Formula, Space group, Case, experimental value, Functional, Remark, Average volume per atom [Å³/atom]
AlGa4Ni6Si, I4/mmm, -, -, PBEsol, -, 12
LaLuTa2O8, C2, -, -, MACE-MPA-0 (machine-learned potential), -, 13
BiGeTe3, R-3, -, -, HSE06+D3(BJ), -, 31
ordered Mg0.5Cd0.5O, Pmmn, -, -, r2SCAN, -, 11
CuO7P2Zn, P1, -, -, PBEsol, -, 11
Ba4SrN2S2, C2/m, -, -, r²SCAN+SOC, -, 29
HCoO2, P21, -, HCoO2 (P63/mmc): volume 7.77 Å³/atom (diffraction), r²SCAN+rVV10, -, 8
CGe3Si2Sn2, Amm2, at 6 GPa, -, HSE12, -, 20
Be3As2, P63/mmc, -, -, r2SCAN, -, 15
AsF4O4Sb3, P1, -, -, SevenNet-0+D3(BJ) (machine-learned potential), -, 16
ordered Al0.5In0.5Se, Cm, -, -, PBEsol, -, 23
O6SSiSr, P312, -, -, r2SCAN, -, 11
ordered Pb2CdSe1.5Te1.5, Cm, -, -, LDA, -, 28
tetradymite (Te2Bi2S), R-3m, -, volume 32.29 Å³/atom (diffraction), rVV10, -, 33
VRuCoSi3, R3m, -2% biaxial strain in the (0001) plane, -, SevenNet-0 (machine-learned potential), -, 14
MoN3TiZr, Imm2, -, -, PBEsol, -, 10
MnTa5, P4/mmm, -, -, r²SCAN+rVV10, -, 17
Ba2NbO6Tl, I4/m, -, -, rVV10, -, 16
Br4Pd, I41md, -, -, HSE06, doubtful: it relaxed to a cell whose proportions differ from the given one's by over 8%, 29
L21 AlCu2Ti, -, -1% biaxial strain parallel to (110), unstrained AlCu2Ti (Fm-3m): volume 13.66 Å³/atom (diffraction), EAM (force field), -, 14
BaPdPbSi2, I4mm, -, -, r2SCAN, -, 23
Ba2Ag2S2Se, C2/m, -, -, PBEsol, -, 27
ordered In0.75Al0.25P0.5Sb0.5, Cmm2, -, -, r2SCAN, -, 29
vacancy-ordered double perovskite Br6Cs2Te, Fm-3m, -, volume 35.85 Å³/atom (diffraction), OFR2, -, 35